First-principles data

GGA-PBEsol run on InGa2AlP4 (space group P-4m2), +4.5% uniaxial strain along [001] finished: energy difference ΔE with respect to the unstrained lattice = 11.44 meV atom⁻¹, uniaxial stress (tension positive) = 4.014 GPa
r2SCAN+D3(BJ) run on cubic perovskite barium stannate, +2% biaxial strain in the (111) plane finished: volume = 14.5 Å^3/atom; vs expt.: unstrained BaSnO3 (Pm-3m): volume = 13.87 Å³/atom (diffraction)
GGA-PBE run on PTeAsSe₂, ultrathin sheet (remark: doubtful: the gap is so narrow that the bands may be crossed or inverted) finished: calculated electronic band gap = 0.04 eV
r2SCAN+D3(BJ) run on CuBiSeCl₂ (space group Cmcm, no. 63), +0.8% biaxial strain in the (001) plane finished: calculated electronic band gap = 0.86 eV; vs expt.: unstrained CuBiSeCl2 (Pnma): band gap = 1.33 eV (powder, 300 K, diffuse reflectance)
WC run on ScAsSe₂Te, ultrathin sheet (remark: doubtful) finished: IP = 6.26 eV
GGA-PBE run on BST50 (BaSrTi₂O₆) (space group P4/mmm, no. 123), -1.2% biaxial strain in the (100) plane finished: calculated electronic band gap = 1.74 eV; vs expt.: Ba0.5Sr0.5TiO3 (alloy, Pm-3m): optical gap = 3.96 eV (film)
LAK run on BaPbFeBiO₆ (space group F4̄3m, no. 216) (remark: doubtful) finished: N(E) within ~0.2 eV of EF = 0.134 states/eV per atom, spin polarisation in the vicinity of the Fermi level = 37.77 %
WC run on bismuth tantalate (BiTaO₄) (space group I4₁/a, no. 88), on the lattice of BiVO4 finished: orientationally averaged effective hole mass (harmonic average) = 1.422 m₀
PET-OMAD-S (machine-learned potential) run on ZrTiCu2 (space group Amm2), +0.8% biaxial strain in the (100) plane finished: volume = 15.5 Å^3/atom
r2SCAN+D3(BJ) run on In2TeSe (space group P-6m2), +1.5% biaxial strain in the (0001) plane finished: out-of-plane strain ε⊥ for the (0001) orientation = -1.024 %
GGA-PBEsol run on TiNi₄As₂ (space group P4₂/mnm, no. 136), +3% uniaxial strain along [110] finished: lattice constant a = 6.956 Å, cell length c = 3.660 Å, calculated density = 8.116 g/cm³, mean NN distance = 2.367 Å, minimum first-shell distance around Ni = 2.288 Å, largest Ni–ligand distance in the first coordination shell = 2.570 Å
revPBE run on ZnSiN2 (space group P3m1) finished: orientationally averaged effective hole mass (harmonic average) = 0.582 m₀, shear modulus (VRH average) = 84.60 GPa, modulus of elasticity (Hill average) = 214.7 GPa, C11 = 282.1 GPa, C12 = 108.6 GPa
GGA-PBE run on LiNbBr₃ (space group P6₃/mmc, no. 194) finished: formation energy = -0.87 eV per atom
MACE-MPA-0 (machine-learned potential) run on ZrHf2NbN4 (space group Cmmm), -1.2% uniaxial strain along [010] finished: energy difference ΔE with respect to the unstrained lattice = 2.402 meV atom⁻¹, uniaxial stress (tension positive) = -5.617 GPa
PET-MAD-S 1.6 (machine-learned potential) run on HfTi₂NbN₄ (space group P4mm, no. 99) finished: min. optical phonon freq. at Γ (imag. as negative) = 85.42 1/cm
r²SCAN run on Mg2Bi (space group P6/mmm) finished: volume = 25.8 Å^3/atom
r²SCAN run on W₃Mo (space group R3̄m, no. 166), +3.6% biaxial strain in the (11-20) plane, other dimensions held finished: calculated electronic band gap = 0.00 eV
GGA-PBE run on ZnTlGaO₄ (space group R3m, no. 160), +1% uniaxial strain along [11-20] finished: energy difference ΔE with respect to the unstrained lattice = 0.455 meV atom⁻¹, uniaxial stress (tension positive) = 1.118 GPa
GW (G0W0 from PBE) run on InAlSb₂ (space group R3m, no. 160), -1% uniaxial strain along [0001] finished: calculated min. direct gap = 0.852 eV
GGA-PBE run on NbCrSi (space group P6̄2m, no. 189), +1.6% uniaxial strain along [11-20] finished: mean lateral strain ε_lat = -0.480 %
WC run on Hf₃Zr₂C₅ (space group C2/m, no. 12), +1.6% uniaxial strain along [001], other dimensions held finished: calculated electronic band gap = 0.00 eV
r²SCAN run on Cd3ZnSe4 (space group P-43m) finished: calculated electronic band gap = 1.09 eV
r²SCAN run on PbRhPAs (space group P3m1, no. 156) finished: N(E) within ~0.2 eV of EF = 0.410 states/eV per atom, Fermi-surface average of vF = 6.956 10⁵ m/s
GGA-PBEsol run on CoPt₂Ni₂Si₄ (space group P3m1, no. 156) finished: N(E) within ~0.2 eV of EF = 0.492 states/eV per atom